DFT results

Ni4HfP2 (001) (space group P42/mnm), 3.5 Å thin film by DFT-HSE06 (remark: doubtful) -> calculated Eg^dir 0.315 eV
Sr2ZnPAs (space group Cmc21), (110) surface, 16.3 Å film by DFT-r2SCAN -> calculated Eg^dir 1.041 eV
Zn2MgSrSi2 (11-20) (space group P-3m1), 4.2 Å thin film by DFT-HSE06 -> calculated Eg^dir 0.468 eV
AlNbO4 (aluminum orthoniobate) (space group P2/c), (001) face, 4.9 Å thin film by DFT-HSE06 -> calculated Eg^dir 4.181 eV
Al2GaN3 (100) (space group I-4m2), 9.4 Å thin film by DFT-HSE06 -> calculated Eg^dir 3.696 eV [lab value: Al2GaN3 (alloy, P63mc): band gap 4.87 eV (film, optical transmittance and reflectance)]
Al2Ga3N2P3 (space group Cm) by HISS -> calculated Eg^dir 1.681 eV, direction-averaged hole mass mh (harmonic mean) 0.394 m_0
BiNiLa (110) (space group F-43m), 7.0 Å thin film by HSEsol -> calculated Eg^dir 0.246 eV
SnZnPSb (010) (space group Cc), 12.7 Å thin film by DFT-HSE06 -> calculated Eg^dir 1.339 eV
ZnBaCl4 (001) (space group Pbcn), 10.2 Å thin film by r2SCAN+D4 -> calculated Eg^dir 5.543 eV
Sb2OSSe (space group C2/m) by HISS+SOC -> calculated Eg^dir 1.851 eV
Zn3CdMgTe5 (space group R3m) by DFT-HSE06 -> calculated Eg^dir 1.896 eV
AlAuS2 (101) (space group P42/m), 12.5 Å thin film by DFT-PBEsol -> calculated Eg^dir 2.345 eV